DFT results

r2SCAN meta-GGA gives Al2Ta3Si2S12 (space group P-62m, no. 189) (remark: the magnetic order is undecided) a largest atom-resolved magnetic moment of 0.32 Bohr magnetons, a μ_0M_s of 0.06 T, a modulus of the electron spin polarization P(E_F) of 65 % and an energy change from FM to the most stable non-FM ordering of 0.0 meV per magnetic atom.

r2SCAN meta-GGA predicts that ordered Ba0.5Sr1.5MnTiO6 (space group P6_3/mmc, no. 194) has a mean atomic volume of 12.0 Å3/atom.

r2SCAN+rVV10 gives LiVO2 (space group Cm, no. 8) (remark: the magnetic order is undecided) a magnetization M of 0.00 μB per atom.

r2SCAN+rVV10 predicts that the (011) surface of Li3BiZn2O6 (space group Fddd) has a surface energy σ of 0.94 J/m².

HSE06 hybrid DFT gives Bi7Ge6SbO24 (space group R3, no. 146) a theoretical VBM–CBM gap of 4.75 eV.

HSE06 hybrid DFT predicts that Zn16S17 (space group C2, no. 5) has a magnetization M of 0.00 μB per atom.

r2SCAN meta-GGA gives LiAg4F5 (space group I4) (no spin) a calculated density of 6.93 g/cm3 and a cohesive energy per atom of 3.29 eV per atom.

r2SCAN, of the electrons alone, at long wavelengths gives α-Y2TiO5 a refractive index of 2.032 and a refractive index anisotropy (Δn) of 0.045.

r2SCAN meta-GGA gives YNiGa3Ge (space group I4mm) a G-modulus of 43 GPa and a Young's modulus E of 113 GPa.

r2SCAN meta-GGA predicts that interstitial hydrogen (H_i) in Nb2MoGe (space group P4_2/mmc, no. 131) (remark: in a cell of 8 atoms) has a single-atom hydrogen binding energy in the host of -0.02 eV and an excess volume of the cell with one added H atom over the pristine cell of 3.3 Å^3.

r2SCAN+rVV10 gives a (111)-oriented InBrCl2 surface (space group Fddd, no. 70) (atoms: as cut) a depth of the valence band maximum below the vacuum level in semilocal DFT of 8.13 eV and an electron affinity χ from a semilocal functional of 4.61 eV.

r2SCAN+rVV10 predicts that a (31-1)-oriented Li2TbYTe4 surface (space group Cm, no. 8) has a surface energy σ of 0.47 J/m².

r2SCAN meta-GGA predicts that the (001) surface of Mo3GaSi5 (space group C2) (slab: large) has a r²SCAN ΔE_ads(H) of -0.25 eV.

r2SCAN meta-GGA predicts that MnIrPd (space group P4/nmm, no. 129) has a B_0 of 191 GPa.

DFT-LDA predicts that Pd7Te2 (space group R-3) has a G-modulus of 31 GPa and a Young's modulus E of 87 GPa.

HSE06 hybrid DFT predicts that Li2SrSiO4 (space group P3_121, no. 152) has an E_f of -2.77 eV per atom.

r2SCAN+rVV10 predicts that FeAlVO4 (space group Imma, no. 74) has a calculated density of 4.70 g/cm3, an E_hull (compound itself excluded from the hull) of 36 meV atom⁻¹ and a cohesive energy per atom of 6.13 eV per atom.

r2SCAN meta-GGA gives NaCa12Sn4SbTe18 (space group P4mm, no. 99) a calculated density of 4.81 g/cm3, an E_hull (compound itself excluded from the hull) of 21 meV atom⁻¹ and a cohesive energy per atom of 3.67 eV per atom.

DD-RSH-CAM predicts that Ba3(AsO4)2 (space group R-3m) has a theoretical electronic band gap from the dielectric-dependent range-separated hybrid DD-RSH-CAM of 8.31 eV.

r2SCAN meta-GGA predicts that interstitial hydrogen (H_i) in Ni2GaSi3 (space group Pn-3m, no. 224) has a ΔM_tot of the cell on adding one H atom of 0.00 Bohr magnetons.

PBEsol ΔSCF, scaled to measurement predicts that ordered Li4Ba1.5Ca1.5Si2N6 (space group P2, no. 3) has an estimated lowest 4f→5d absorption energy of Ce³⁺ of 2.22 eV.

r2SCAN meta-GGA predicts that VW12Pb (space group P4/nmm, no. 129) has a mean atomic volume of 16.8 Å3/atom.

r2SCANh gives NiTa2O6 (space group P321, no. 150) a theoretical VBM–CBM gap of 4.10 eV.

r2SCAN+rVV10 predicts that a (100)-oriented ordered GaSb0.2As0.8 surface (space group P2_1, no. 4) has a surface energy σ of 0.71 J/m².